DFT results

Compound  Symmetry  Method  Atomic volume [Å³/atom]  experimental value
Ti3CN2  Immm  revTPSS  9.7  -
MoGaO<sub>2</sub>  P2/c, #13  DFT (r2SCAN)  11.5  -
MoBa<sub>2</sub>O<sub>4</sub>  I4/mmm, #139  DFT (r2SCAN)  15.7  -
SrSi<sub>4</sub>O<sub>9</sub>  P321, #150  hybrid DFT (HSE06)  11.3  -
clinobarylite (Be<sub>2</sub>BaSi<sub>2</sub>O<sub>7</sub>)  -  DFT (r2SCAN)  11.2  volume = 11.16 Å³/atom (293 K, diffraction)
Al<sub>4</sub>Ga<sub>2</sub>O<sub>9</sub>  P-3c1, #165  hybrid DFT (HSE06)  8.8  -
Mo<sub>2</sub>Hf  P6<sub>3</sub>/mmc, #194  r2SCAN+rVV10  17.8  Mo2Hf (Fd-3m): volume = 17.93 Å³/atom (diffraction)
Hg4In2O7  P63/mmc  DFT (r2SCAN)  15.9  -
Ba7Sn3O2  Cmmm  DFT (r2SCAN)  33.5  -
tricalcium magnesium disilicate  Pmc2<sub>1</sub>, #26  r2SCAN+U  12.7  Ca3MgSi2O8 (C2/c): volume = 11.76 Å³/atom (293 K, diffraction)
Cu4Zn3Ga  P4/mmm  DFT (r2SCAN)  12.6  -
monoclinic Bi<sub>2</sub>Te<sub>4</sub>O<sub>11</sub>  -  r2SCANh  15.6  volume = 15.40 Å³/atom (diffraction)
InY<sub>5</sub>Se<sub>4</sub>  I4/m, #87  r2SCAN+rVV10  24.9  -
Co<sub>2</sub>Tb<sub>3</sub>Ge<sub>4</sub>  C2/m, #12  DFT (r2SCAN)  18.9  -
BaLaSmCuO5  Cmmm  r2SCAN+rVV10  14.5  -
NaGeTaO<sub>5</sub>  C2/c, #15  DFT (r2SCAN)  12.8  volume = 12.88 Å³/atom (295 K, diffraction)
GaFe<sub>7</sub>  I4/mmm, #139  DFT (r2SCAN)  11.9  -
Mn3Al5  P4/mmm  DFT (r2SCAN)  14.2  -
Cu<sub>4</sub>Zr<sub>3</sub>Ge<sub>2</sub>  P-62m, #189  DFT (r2SCAN)  15.8  -
SrTa2O6  Pbcn  hybrid DFT (HSE06)  13.5  SrTa2O6 (Pnma): volume = 13.12 Å³/atom (diffraction)
ordered Cu<sub>3</sub>Ta<sub>0.5</sub>Nb<sub>0.5</sub>Te<sub>4</sub>  P-4m2, #115  DFT (r2SCAN)  26.5  -
Pd<sub>7</sub>Se<sub>2</sub>  P2<sub>1</sub>/c, #14  DFT (r2SCAN)  15.8  volume = 15.46 Å³/atom (diffraction)
AuKSe  Cmcm, #63  DFT (r2SCAN)  30.0  volume = 29.27 Å³/atom (diffraction)
Cd<sub>2</sub>HgTe<sub>3</sub>  Imm2, #44  HSE06+D3  33.5  -